Computed values

According to MS-B86bl, C15 ZrFe2 in Fd-3m has a mean atomic volume of 14.4 Å³/atom. When it is measured, the volume is 14.83 Å³/atom (diffraction). According to r²SCAN+rVV10, Rb2CoF6 in Fm-3m (ε_[001] = -1.2%, uniaxial) has a mean atomic volume of 16.2 Å³/atom. As measured, unstrained Rb2CoF6 (Fm-3m) has a volume of 16.82 Å³/atom (diffraction). At the SevenNet-0 (machine-learned potential) level, NiAu7 in I4/mmm (remark: doubtful) shows a mean atomic volume of 17.3 Å³/atom. According to DFT (PBEsol), MgNi5 in Cmmm has a mean atomic volume of 11.2 Å³/atom. According to r2SCAN meta-GGA, LaZnGa in Ima2 has a mean atomic volume of 22.5 Å³/atom. According to optPBE-vdW, BaPd2Si in Pmmn has a mean atomic volume of 23.3 Å³/atom. According to r2SCAN meta-GGA, Ti3NbAl2N2 in P3m1 has a mean atomic volume of 13.3 Å³/atom. At the r2SCAN meta-GGA level, LaTiAl2O6 in P4/mmm shows a mean atomic volume of 10.1 Å³/atom. At the PET-OMAD-S (machine-learned potential) level, Ga2Al4N3P3 in Cm (ε_biax = -1% in the (100) plane) shows a mean atomic volume of 14.8 Å³/atom. According to DFT (PBEsol), Al6NP3As2 in Pm has a mean atomic volume of 19.1 Å³/atom. At the GFN1-xTB (tight binding) level, SnGe6Si in Amm2 shows a mean atomic volume of 25.0 Å³/atom. At the HSE06 hybrid DFT level, Li3Tl in Fm-3m shows a mean atomic volume of 18.3 Å³/atom. Experimentally, it has a volume of 18.55 Å³/atom (diffraction). At the SevenNet-l3i5 (machine-learned potential) level, Ti2Cu in Fd-3m shows a mean atomic volume of 15.6 Å³/atom. At the PBEsol+U level, EuPd3B in Pm-3m shows a mean atomic volume of 16.0 Å³/atom. In experiments on it, the volume is 14.78 Å³/atom (diffraction). At the r2SCAN meta-GGA level, YSc2InN4 in Pmmm shows a mean atomic volume of 12.6 Å³/atom. At the r2SCAN meta-GGA level, Mn3Co4Ga in Cmmm shows a mean atomic volume of 11.5 Å³/atom. According to HSE06 hybrid DFT, Zr2CoNiSi2 in R-3m has a mean atomic volume of 16.5 Å³/atom. At the r2SCAN meta-GGA level, PbSnSb2O8 in C2/m shows a mean atomic volume of 14.0 Å³/atom. According to r²SCAN+rVV10, cubic Laves phase LaAl2 in Fd-3m has a mean atomic volume of 22.2 Å³/atom. According to CHGNet 0.3.0 (machine-learned potential), Sr2YSbO6 in P21/c (at 8 GPa) has a mean atomic volume of 13.7 Å³/atom. According to DFT (PBEsol), Ti8Co7Ir in I4/mmm (under 12 GPa) has a mean atomic volume of 12.3 Å³/atom. At the SevenNet-l3i5 (machine-learned potential) level, Mg3GaSn4 in Pmmm (ε_biax = +1% in the (001) plane) shows a mean atomic volume of 24.4 Å³/atom. According to OFR2, rock-salt NbC in Fm-3m has a mean atomic volume of 11.2 Å³/atom. In experiments on it, the volume is 11.16 Å³/atom (diffraction). At the DFT (PBEsol) level, BaLuTe2F in P4/mmm shows a mean atomic volume of 29.6 Å³/atom.